Calculated properties

orthorhombic Zn₄Sr₂Ba [Immm]; r2SCAN; E_form: -0.19 eV atom⁻¹
triclinic CsAs₂Te₄ [P1]; r²SCAN+rVV10 with independent particles and HSE06's gap; spread in the absorption edge across light polarizations: 0.08 eV; independent-particle electronic dielectric constant: 10.89; photovoltaic efficiency limit for an absorber thickness of 500 nm: 23.1 %; α(589 nm): 29.37 per μm
tetragonal CuBS₂ [I4̄2d]; phonons at Γ and the response to a field (r²SCAN); static dielectric constant εs (AMSET input): 9.1; effective POP energy: 66 meV
AuAl [Pnma]; r2SCAN; RMS Fermi velocity vF,rms: 11.40 10⁵ m/s; plasma energy along the a direction: 7.98 eV; ωp (E ∥ b): 6.25 eV; c-axis plasma energy ħω_p: 5.36 eV
tetragonal Ga₂Mn₆C [P4/mmm]; PBEsol, quasi-harmonic to first order (remark: relaxed again to a c axis 7% shorter than its try's); orientationally averaged linear TEC α at room temperature (GGA-PBEsol): 8.38 ×10⁻⁶ K⁻¹; average αL (PBEsol, 300–1000 K): 8.8 ×10⁻⁶ K⁻¹; GGA-PBEsol mean Grüneisen coefficient at room temperature: 1.15; isochoric thermal pressure coefficient at room temperature calculated with the PBEsol functional: 3.81 MPa/K
hexagonal Hf₃Sc [P6₃/mmc]; r²SCAN, from the Fermi surface; ⟨ħω_p⟩: 3.16 eV
triclinic NiGeO₂ [P1]; Boltzmann equation in r²SCAN+U; κC/(κP + κC) at room temperature (r2SCAN+U phonon BTE): 13.00 %; r2SCAN+U BTE mode-averaged phonon linewidth normalized by frequency at room temperature: 5.10 %
cubic Ba₄SiAs₄ [P4̄3n]; r²SCAN+rVV10; cell volume per atom: 32.9 Å³ per atom [experiment: volume 32.73 Å³/atom (diffraction)]
Ge2N3H [Cmc21]; Boltzmann equation in r²SCAN; mean ratio of phonon line width to phonon frequency at room temperature (DFT-BTE, r2SCAN): 11.27 %
MgSnP2 [I-42d]; r2SCAN; clamped-ion permittivity ε∞ computed with the r2SCAN functional: 8.09
orthorhombic Cr₃B₄ [Immm]; r2SCAN; E_form: -0.38 eV atom⁻¹ [experiment: formation enthalpy -281.2 kJ/mol (orthorhombic, 298 K)]
monoclinic MoSc₅N₆ [C2/m]; r2SCAN; theoretical smallest direct band-gap energy Eg,dir: 0.26 eV
monoclinic Ca₃Al₂O₆ (tricalcium aluminate) [P2₁]; r²SCANh; net magnetic moment μ: 0.00 μB/atom
orthorhombic WCaSr₂O₆ [Pmmn]; r²SCANh; net magnetic moment μ: 0.00 μB/atom
hexagonal Al₆Ga₂Fe [P6̄2m]; r2SCAN; modulus of elasticity in shear: 48 GPa; elastic modulus: 123 GPa
hexagonal SnY₄N₃ [P6₃/mmc]; the bands' velocities (r²SCAN, with PBEsol's spin-orbit correction); plasma frequency ωp (r²SCAN, with any spin-orbit correction): 3.30 eV